According to DFT (LDA), NiAs-type CrSb (pressurized to 2.5 GPa) has a cell parameter a of 3.866 Å, a cell parameter along the c axis of 5.580 Å, a mass per unit volume of 7.992 g/cc, an average nearest-neighbor distance of 2.632 Å, a shortest bond length from Sb to its first coordination sphere of 2.632 Å and a maximum distance from Sb to its first-shell neighbors of 2.632 Å. Experiment gives CrSb (P63/mmc) at ambient pressure a = 4.122, c = 5.469 Å (295 K, powder X-ray diffraction). Experiment gives CrSb (hexagonal, P63/mmc) at ambient pressure a density of 7.11 g/cm³ (298 K). According to DFT-PBEsol, Li2MgMn3O8 in R-3m (+2.4% uniaxial strain along [0001], other dimensions held) has a net spin moment of 0.64 μB per atom. As measured, Li2MgMn3O8 (P4332) has a net moment of 0.643 μB/atom (roughly, at 1.8 K, by magnetisation measurements, on a polycrystal). According to DFT (r2SCAN), ThGeO4 in I41/a (-0.75% biaxial strain in the (001) plane) has a cell parameter a of 5.113 Å, a cell parameter along the c axis of 11.64 Å, a mass per unit volume of 8.048 g/cc, an average nearest-neighbor distance of 1.867 Å, a shortest bond length from Ge to its first coordination sphere of 1.765 Å and a maximum distance from Ge to its first-shell neighbors of 1.765 Å. Measurements on unstrained ThGeO4 (scheelite (α), I41/a) find a density of 7.98 g/cm³ (directly measured density). Measurements on unstrained ThGeO4 (scheelite type, I41/a) find a = 5.145 Å (X-ray diffraction). At the rigid-ion Morse (force field) level, Mg₄SnSiO₈ in P3m1, no. 156 (remark: without LO-TO splitting) shows a highest phonon wavenumber at q = 0 (without LO–TO splitting) of 888 1/cm. At the DFT-PBE level, Si₂As₂O in Cmc2₁, no. 36 (using the Si₂P₂O cell parameters) shows a conduction-band effective mass of 0.31 m0. According to DFT-PBE, potassium molybdenum sulfide (KMoS₂) in P1̄, no. 2 (-2% axial strain in the [100] direction) (remark: doubtful) has a hole conductivity effective mass (directional harmonic mean) of 2.177 m0. According to DFT-PBEsol, TiSi in Cmmm (+2.25% shear strain between [010] and [001]) has a frequency of the lowest Γ-point optical mode (negative values denote imaginary frequencies) of 143.9 1/cm. At the GW (G0W0@PBEsol) level, Cs₂SiF₆ in Fm3̄m, no. 225 shows a theoretical direct gap Eg,dir of 11.01 eV. At the DFT-PBEsol level, YSc2Al2N5 in R-3m shows a heat of formation of -1.60 eV per atom. According to HSE06@PBE, Cd₂SeTe in Pmn2₁, no. 31 has a theoretical direct gap Eg,dir of 1.034 eV. According to WC+SOC, 4H-Au in P63/mmc has a theoretical VBM–CBM gap of 0.00 eV. Measurements on Au (Fm-3m) find a band gap of 0 eV (a metal, no gap). At the DFT-PBE level, AlBN₂ in P3m1, no. 156 ([11̄00], [112̄0] shear strain component = +2.25%) shows an E_strained − E_unstrained of 1.644 meV per atom and a shear stress of 2.776 GPa. At the SevenNet-0 (machine-learned potential) level, scandium ruthenium germanide (ScRuGe₂) in Fm3̄m, no. 225 shows an atomic volume of 15.8 A^3/atom. According to RPBE, barium cadmium antimonide (BaCdSb₂) in I4/mmm, no. 139 ((001) biaxial strain, ε = -1.5%) has an atomic volume of 33.6 A^3/atom. At the DFT-PBEsol level, SnGeSi₂O₈ in Immm, no. 71 ([001], [100] shear strain component = +1.5%) shows an εs of 14.3. According to DFT-PBE, barium bismuth niobium oxide (Ba₂BiNbO₆) in Amm2, no. 38 (remark: without LO-TO splitting) has a highest phonon wavenumber at q = 0 (without LO–TO splitting) of 757 1/cm.